## CoNiO4 (space group R-3m), -1.5% uniaxial strain along [11-20]
PBE+D3(BJ) results
volume per atom: 10 A^3/atom

## hexagonal ReS₄W (space group P6̄m2), P = 1.5 GPa
rev-vdW-DF2 results
volume per atom: 17 A^3/atom

## demicheleite-(Cl) (BiClS), +3% [001] uniaxial strain
GLLB-SC results
theoretical band gap: 3.2 eV
experimental value: unstrained BiClS (Pnma): band gap 1.89 eV (experimental value quoted from Springer Materials)

## hexagonal LuNi₅ (space group P6/mmm)
PBE results
volume per atom: 13 A^3/atom
experimental value: volume 13.39 Å³/atom (diffraction)

## rhombohedral AgO₃Sb (space group R3̄), in the KSbO₃ lattice
HSE06 results
theoretical minimum direct band gap: 1.927 eV
experimental value: unstrained AgO3Sb (Fd-3m): band gap 2.3 eV (powder, spectroscopic ellipsometry)

## Sn2ZrTiO6 (space group P4mm)
mBJ results
average electron effective mass: 1.29 m₀

## tetragonal ordered Ge₀.₁₂₅Si₀.₈₇₅ (space group P4̄m2)
PET-MAD-S 1.6 (machine-learned potential) results
lowest q = 0 optical phonon frequency ν_opt (minus sign if imaginary): 108.6 cm^-1

## AsIn, +1% (001) biaxial strain
GFN1-xTB (tight binding) results
strain energy: 0.712 meV atom⁻¹
average in-plane normal stress (+ tensile, − compressive): 0.400 GPa

## rhombohedral ordered AlP₀.₅As₀.₅ (space group R3m), +0.75% [112̄0] uniaxial strain
HSE06@PBE results
theoretical minimum direct band gap: 2.817 eV

## ferruccite (BF₄Na), -1% (001) biaxial strain
PBE results
remark: without LO-TO splitting
top zone-centre optical mode: 1065 cm^-1

## PdCd3 (space group Pm-3m), -1.5% uniaxial strain along [001]
PW91 results
volume per atom: 19 A^3/atom

## CdHgSe2 (space group P-4m2), on the lattice of ZnHgSe2
LDA results
remark: without LO-TO splitting
top zone-centre optical mode: 232 cm^-1